First-principles data

Calculations on orthorhombic PdSe2 (Pbca) with r²SCAN+rVV10, at 300 K with vibrations yield a V(300 K) from r2SCAN with phonon contributions of 21.84 A^3/atom. In experiments on it, the volume is 21.20 Å³/atom (diffraction).
Calculations on Lu2H2TeSe (P3m1) with r²SCAN, at 300 K with vibrations yield a V(300 K) from r2SCAN with phonon contributions of 17.26 A^3/atom.